Simulation summary

Formula  Space group  Case  Functional  Remark  Result  experiment
RhCo  P-6m2  -  DFT (PBEsol)  -  elastic constant C12 166.2 GPa; elastic constant C13 135.2 GPa; elastic constant C33 444.2 GPa; elastic constant C44 105.0 GPa; largest spin moment on one atom 1.913 μB  -
Sr3Zr2TiO9  Cmmm, #65  -  DFT (PBEsol)  -  mean electron effective mass 0.64 m_e  -
Ti2S3O  Amm2, #38  -  DFT (PBEsol)  -  volume 16.2 Å³/atom  -
baddeleyite (zirconia)  -  -1% uniaxial deformation along [010]  DFT (PBEsol)  -  theoretical band gap 3.60 eV  unstrained ZrO2 (P21/c): band gap 5.5 eV
ordered Sn0.25Ge0.75C  P3m1, #156  -  DFT (PBE)  -  theoretical smallest direct gap 2.532 eV  -
6H-silicon carbide  P6_3mc, #186  under biaxial strain of +2% in the (0001) plane  DFT (PBE)  -  hole mass (harmonic mean over directions) 0.508 m_e  SiC (6H, P63mc): hole mass 1 m_e (p-type, Hall measurements)
W2Mo2S5Se3  Cm, #8  [001]–[010] shear strain: +4.5%  PET-MAD-S 1.6+D3(BJ) (machine-learned potential)  -  energy relative to the unstrained cell 10.25 meV/atom; shear stress 3.823 GPa  -
TaNb2N3  C2/m, #12  at 7.5 gigapascals  DFT (PBE)  -  longest distance from N to its first shell of neighbours 2.271 Å; change in volume -2.281 %  -
TiVC2  R-3m, #166  [1-100]–[0001] shear strain: +3.38%  GFN1-xTB (tight binding)  -  energy relative to the unstrained cell 4.121 meV/atom; shear stress 4.377 GPa  -
SnSi3CGe3  Cm, #8  +1.5% (010) biaxial strain, out-of-plane dimension fixed  DFT-LDA  -  density of states within about 0.2 eV of the Fermi level 0.182 states/eV per atom  -
AuBSe2  P3m1, #156  under biaxial strain of -3% in the (0001) plane  PBE+D3(BJ)  -  density of states within about 0.2 eV of the Fermi level 0.216 states/eV per atom; energy relative to the unstrained cell 26.10 meV/atom; mean in-plane stress, positive in tension -7.933 GPa  -
Co3Au3Sn2  P-6m2, #187  +3% (0001) biaxial strain, out-of-plane dimension fixed  PW91  -  density of states within about 0.2 eV of the Fermi level 1.191 states/eV per atom; spin polarisation near the Fermi level -61.60 %; largest spin moment on one atom 1.297 μB  -
ordered Ga0.5Al0.5Sb  P-4m2, #115  -  DFT (PBEsol)  -  formation energy -0.12 eV/atom  -
Fe2Ni3  R-3m, #166  under biaxial strain of +1.5% in the (0001) plane  r2SCAN+rVV10  -  density of states within about 0.2 eV of the Fermi level 0.993 states/eV per atom; spin polarisation near the Fermi level -72.71 %; largest spin moment on one atom 2.810 μB  -
Sn2Ge2Se3Te  Pm, #6  under biaxial strain of +1.5% in the (001) plane  rev-vdW-DF2  -  energy relative to the unstrained cell 2.401 meV/atom; mean in-plane stress, positive in tension 1.026 GPa  -
CsCl-type AgZn  -  -  PET-MAD-S 1.6 (machine-learned potential)  -  bulk modulus 89 GPa  -
ordered Sn0.5Ge0.5O2  Cmmm, #65  at 5 gigapascals  rev-vdW-DF2  without LO-TO splitting  highest zone-center phonon frequency 759 cm-1  -
HgGeSe3  -  2D slab  r2SCAN meta-GGA  -  density of states within about 0.2 eV of the Fermi level 0.451 states/eV per atom  -
HfMoN2  P-6m2  -  DFT (PBE)  -  lattice constant a 2.958 Å; lattice constant c 5.823 Å; density 11.38 g/cm³; mean distance to the nearest neighbour 2.211 Å; shortest distance from N to its first shell of neighbours 2.176 Å; longest distance from N to its first shell of neighbours 2.316 Å  -
alpha-diplatinum silicide  -  -  DFT (PBEsol)  without LO-TO splitting  highest zone-center phonon frequency 354 cm-1  -
HfTiMo2Si8  Pm, #6  under biaxial strain of +1.6% in the (100) plane  r2SCAN meta-GGA  -  longest distance from Ti to its first shell of neighbours 2.832 Å; strain normal to the (100) plane -1.351 %  -
ordered VS0.5Se1.5  P3m1, #156  -  vdW-DF-cx  -  density of states within about 0.2 eV of the Fermi level 0.488 states/eV per atom; spin polarisation near the Fermi level -25.45 %; largest spin moment on one atom 0.786 μB  -
BaFe2HfO6  R3, #146  under biaxial strain of -2.4% in the (0001) plane  DFT (PBEsol)  -  lattice constant a 5.286 Å; lattice constant c 14.56 Å; density 7.402 g/cm³; mean distance to the nearest neighbour 2.010 Å; shortest distance from Ba to its first shell of neighbours 2.574 Å; longest distance from Ba to its first shell of neighbours 2.779 Å  -
PbCdI4  P3m1, #156  +3.6% (0001) biaxial strain, out-of-plane dimension fixed  DFT-LDA  without LO-TO splitting  highest zone-center phonon frequency 131 cm-1  -
AgCrSSe  R3m, #160  at 1.5 gigapascals  DFT (PBE)  -  change in volume -2.018 %  -
GeSnSeTe  P4/mmm, #123  -  vdW-DF-cx  -  formation energy -0.30 eV/atom  -
Ga4AlSbAs4  I-4m2  -  GFN1-xTB (tight binding)  -  bulk modulus 58 GPa  -
Mo2Re2S5Se3  Cm, #8  under biaxial strain of +3.6% in the (100) plane  PBE+D3(BJ)  -  lattice constant a 24.86 Å; lattice constant b 3.269 Å; lattice constant c 5.696 Å; density 7.077 g/cm³; mean distance to the nearest neighbour 2.433 Å; shortest distance from Se to its first shell of neighbours 2.517 Å  -
manganese telluride  -  2D slab, cell parameters taken from CuTe  r2SCAN+rVV10  -  density of states within about 0.2 eV of the Fermi level 0.750 states/eV per atom; spin polarisation near the Fermi level -24.02 %; largest spin moment on one atom 2.318 μB  -
ordered Hf0.75Zr0.25O2  Amm2, #38  -1.6% uniaxial deformation along [010]  DFT (PBE)  -  mean electron effective mass 0.91 m_e  -
CaHgF4  Cmmm  -  SevenNet-l3i5 (machine-learned potential)  -  bulk modulus 61 GPa  -
ZrSiN2  P4/mmm, #123  -  PET-MAD-S 1.6 (machine-learned potential)  -  formation energy -0.68 eV/atom  -